First-principles data

compound	symmetry	case	theory	remark	calculated E_g [eV]	lab value
WMoS4	P-6m2	-	GFN1-xTB (tight binding)	doubtful: it relaxed to a cell whose proportions differ from the given one's by over 8%	0.93	WMoS4 (alloy, P63/mmc): band gap = 1.4 eV (photoluminescence at ambient conditions)
γ-Si3N4	-	biaxial ε_∥ = +1%, (001) plane	LDA	-	3.01	unstrained Si3N4 (cubic spinel, Fd-3m): band gap = 4.8 eV (powder, soft X-ray absorption and emission spectroscopy)